* InBSH4 (F-43m): GGA-PBEsol average DOS within approximately ±0.2 eV of the Fermi level 0.113 states/eV per atom
* fcc Sn: revPBE+D3(BJ) average DOS within approximately ±0.2 eV of the Fermi level 0.513 states/eV per atom, ⟨vF⟩ 15.59 10⁵ m/s, elastic constant C11 53.95 GPa, elastic constant C12 54.71 GPa, elastic constant C44 18.34 GPa
* WTiO4 (I-4m2), +1.5% biaxial strain in the (001) plane: r²SCAN cell parameter a 3.970 angstrom, c-axis length 8.590 angstrom, crystal density 7.255 g/cm³, average nearest-neighbor distance ⟨dNN⟩ 1.987 angstrom, shortest Ti nearest-neighbour distance 1.988 angstrom, longest Ti bond length in the first coordination shell 2.085 angstrom
* ordered Ta0.5Nb0.5N (No. 156), under 5 GPa: r²SCAN cell parameter a 3.128 angstrom, c-axis length 18.12 angstrom, crystal density 9.790 g/cm³, average nearest-neighbor distance ⟨dNN⟩ 1.962 angstrom, shortest N nearest-neighbour distance 1.950 angstrom, longest N bond length in the first coordination shell 2.107 angstrom
* Ni7CoSiGe7 (No. 8), +2.25% isotropic strain within the (100) plane: GGA-PBEsol (remark: doubtful: the average over energy may be far from the value at the Fermi level itself, and can even change the other way) average DOS within approximately ±0.4 eV of the Fermi level 0.358 states/eV per atom
* wurtzite ZnO (P63mc): PET-OMAD-S (machine-learned potential) bulk modulus B 143 GPa; vs lab value: bulk modulus = 142.56 GPa (wurtzite, single crystal, 298 K, adiabatic, Hill average, ultrasonic pulse)
* Zr4CAs4 (No. 139), +3% isotropic strain within the (001) plane: GGA-PBEsol calculated band-gap energy 0.00 eV
* In3AlN4 (Pm), -1% uniaxial strain along [100]: GFN1-xTB (tight binding) energy difference ΔE with respect to the unstrained lattice 0.567 meV/atom, stress along the uniaxial loading direction (positive for tension) -1.096 GPa
* TiSnO4 (Pnc2): DFT-LDA calculated band-gap energy 2.75 eV
* BeGeCTe (No. 24), +3% isotropic strain within the (010) plane: GGA-PBEsol longest Te bond length in the first coordination shell 2.636 angstrom, strain along the (010) plane normal -3.565 %
* L10 GaTi (No. 123): DFT-LDA average DOS within approximately ±0.2 eV of the Fermi level 0.689 states/eV per atom, ⟨vF⟩ 4.258 10⁵ m/s
* Al2GaScN4 (No. 8): GGA-PBEsol crystal density 4.018 g/cm³, average nearest-neighbor distance ⟨dNN⟩ 1.922 angstrom, cell parameter a 11.74 angstrom, b lattice parameter 3.221 angstrom, c-axis length 5.584 angstrom, cell angle beta (conventional cell) 118.4 °
* NiPdGeSi (No. 31), biaxially strained by +1% in the (100) plane, cell otherwise fixed: GGA-PBE calculated band-gap energy 0.00 eV
* δ-NbN: rSCAN (remark: doubtful: it includes the strain energy of another functional's geometry) energy per atom referenced to the I41md structure 195.5 meV/atom
* rocksalt ScN (No. 225): vdW-DF-cx (remark: without LO-TO splitting) highest phonon wavenumber at q = 0 (without LO–TO splitting) 309 cm^-1; vs lab value: ScN (Fm-3m): highest zone-centre phonon = 340.7 cm⁻¹ (film, spectroscopic ellipsometry)
* Zr2Ca2Se3Te3 (No. 38): PET-OMat-S (machine-learned potential) (remark: without LO-TO splitting) highest phonon wavenumber at q = 0 (without LO–TO splitting) 264 cm^-1
* ordered WS1.5Se0.5, 2D form, uniaxial strain εxx = +1.5%, x ∥ shortest lattice vector: DFT-LDA (remark: doubtful) ionization potential (IP) 5.61 eV
* epsilon-CoSi: GGA-PBEsol average volume per atom 10.6 Å3/atom
* Mg4GeSiO8 (No. 156): r²SCAN hole effective mass mh* harmonically averaged over directions 3.851 m_e
* 2H-SiC, initial structure: wurtzite: HSE06@PBE calculated minimum direct band gap 5.054 eV; vs lab value: SiC (3C, F-43m): smallest direct gap = 6.0 eV (298 K)
* GaIn2SbAs2 (No. 156), +0.8% [0001] uniaxial strain: GGA-PBE average DOS within approximately ±0.2 eV of the Fermi level 0.073 states/eV per atom
* BAs (F-43m), on the lattice of BP: GGA-PBEsol average nearest-neighbor distance ⟨dNN⟩ 1.957 angstrom, average As-site bond length (4 nearest neighbors) 1.957 angstrom
* AgBiSeTe (No. 160): PBE+D3(BJ) average volume per atom 26.2 Å3/atom
* CoFe3B4 (No. 20): GGA-PBE (remark: doubtful: it includes the strain energy of another functional's geometry) formation energy -0.34 eV per atom
* ordered Ge0.75Si0.25O2 (No. 10): LAK electron band mass 0.33 m_e
* ordered MoS1.5Se0.5, 2D form: GGA-PBEsol calculated band-gap energy 1.71 eV
* Sc3C2F (P-3m1), P-3m1 order with 33% unlike pairs: GGA-PBEsol calculated band-gap energy 0.33 eV
* Ni4HfSrSi4 (No. 12), +3% isotropic strain within the (010) plane: GGA-PBEsol cell parameter a 10.56 angstrom, b lattice parameter 3.788 angstrom, c-axis length 8.053 angstrom, crystal density 6.821 g/cm³, average nearest-neighbor distance ⟨dNN⟩ 2.404 angstrom, shortest Hf nearest-neighbour distance 2.937 angstrom
* InAl3O6 (R3), +1.6% biaxial strain in the (0001) plane: GGA-PBE electron band mass 0.34 m_e
* PrFeNi3B (P6/mmm): GGA-PBE cell parameter a 5.115 angstrom, c-axis length 6.999 angstrom
* TiSr2GeO6 (No. 225): GGA-PBEsol (remark: doubtful) electron band mass 1.46 m_e
* TaNbO5 (Pm): TPSS (remark: doubtful) electron band mass 0.52 m_e